Calculated properties

Compound, Case, Theory, Remark, Result, experiment
anti-La2O3-type Mg3Sb2, pressurized to 3 GPa, DFT-PBEsol, doubtful, thermal expansion coefficient across the c axis at 300 K 12.30 10⁻⁶/K; thermal expansion coefficient along the c axis at 300 K 13.47 10⁻⁶/K, "Mg3Sb2 (trigonal, CaAl2Si2-type, P-3m1) at ambient pressure: linear thermal expansion coefficient 18.8 10⁻⁶/K (in the basal plane, 299 to 770 K, multi-temperature synchrotron powder XRD), linear thermal expansion coefficient 24.2 10⁻⁶/K (along c, 299 to 770 K, multi-temperature synchrotron powder XRD)"
beta-KBiS2, -, GW (G₀W₀@PBEsol), -, calculated smallest direct gap 2.529 eV, "KBiS2 (alloy, Fm-3m): band gap 1.23 eV (diffuse reflectance)"